First-principles data

crystal  space group  case  method  remark  result  lab value
YCo2F8  I-42m  -  PBE+U  -  unit-cell edge length a 4.872 Å; cell length c 11.31 Å  -
LuOBiS2  P4/nmm  -  r²SCAN+D3(BJ)  doubtful: the k-points may have missed a band edge, or a crossing of bands  calculated smallest direct gap 1.019 eV  -
ordered In0.5Ga0.5Se  P-6m2  fixed InGaS2 cell  AM05  -  calculated smallest direct gap 0.911 eV  -
FeCoSn2  P6/mmm  under biaxial strain of +3.6% in the (0001) plane, other dimensions fixed  PBEsol  -  magnetic moment per atom 0.48 μB per atom  -
NbLi  Pm-3m  -  LDA  -  volume 14.4 A^3/atom  -
Ti2HfCN2  P3m1  -  PET-OMat-S (machine-learned potential)  -  K0 252 GPa  -
ordered Hg0.25Cd0.75S0.5Se0.5  P3m1  under biaxial strain of +2% in the (0001) plane  Stillinger-Weber (force field)  -  strain energy per atom 7.629 meV atom⁻¹; mean in-plane normal stress in the tension-positive convention 2.271 GPa  -
MgZn3O4  P3m1  -  GW (G0W0 from PBE)  -  calculated band-gap energy 2.54 eV  MgZn3O4 (alloy, P63mc): band gap 3.83 eV (film, optical absorption)
AlBNP  P-6m2  +2% biaxial strain in the (0001) plane, other dimensions held  PET-OMat-S+D3(BJ) (machine-learned potential)  -  strain energy per atom 20.43 meV atom⁻¹; mean in-plane normal stress in the tension-positive convention 10.98 GPa  -
VTiTaC3  I4mm  under biaxial strain of +1.6% in the (001) plane, other dimensions fixed  PET-OMat-S (machine-learned potential)  -  strain energy per atom 11.01 meV atom⁻¹; mean in-plane normal stress in the tension-positive convention 10.35 GPa  -
LuS2  P4/nmm  -  PBEsol  -  calculated density 7.327 g/cm^3; mean NN distance 2.720 Å; unit-cell edge length a 3.748 Å; cell length c 7.716 Å; mean Lu-site bond distance (CN = 9) 2.782 Å  -
CaPb2TeO6  Fm-3m  -  PBE  -  calculated density 7.654 g/cm^3; mean NN distance 2.176 Å; unit-cell edge length a 8.380 Å; mean Ca-site bond distance (CN = 6) 2.251 Å  CaPb2TeO6 (monoclinic): density 7.888 g/cm³ (X-ray density)
NbW2ReS8  Pmm2  -  GFN1-xTB (tight binding)  doubtful: it relaxed to a cell whose proportions differ from the given one's by over 8%  volume 16.5 A^3/atom  -
CsRbHfCl6  F-43m  -  HSE06  -  calculated smallest direct gap 5.572 eV  -
Al2NP  P3m1  -  PET-OMAD-S (machine-learned potential)  -  formation energy -0.73 eV per atom  -
In6P5Sb  Cm  +0.5% uniaxial strain along [100]  PBEsol  -  d_max from P to its first coordination shell 2.597 Å; mean lateral strain ε_lat -0.172 %  -
ordered Sn0.75Si0.25O2  Cmmm  -  PBE0@PBE  -  calculated band-gap energy 3.46 eV  -
GaAlP2  R3m  +3% uniaxial strain along [1-100]  PBE+SOC  -  harmonic mean of the directional hole effective masses 0.266 m_0  -
ordered ZnS0.8Se0.2  R3m  -  Stillinger-Weber (force field)  -  min. optical phonon freq. at Γ (imag. as negative) 46.78 cm-1  -
CeTe3  -  sheet  MS2  -  calculated band-gap energy 0.00 eV  -
SrNbO2Se  P4/mmm  at 10 GPa  revTPSS  doubtful  density of states within about 0.2 eV of the Fermi energy 0.266 states/eV per atom  -
AgGaSeTe  Cm  -1.6% uniaxial strain along [001]  LDA  -  volume 21.8 A^3/atom  -
TiW  Cmmm  +2% biaxial strain in the (001) plane  PET-OMat-S (machine-learned potential)  -  volume 16.4 A^3/atom  -
TiLaO3  R-3  -  PBEsol  -  magnetic moment per atom 0.20 μB per atom  TiLaO3 (phase not stated): saturation moment per atom 0.0014 μB (4.2 K, weak ferromagnet)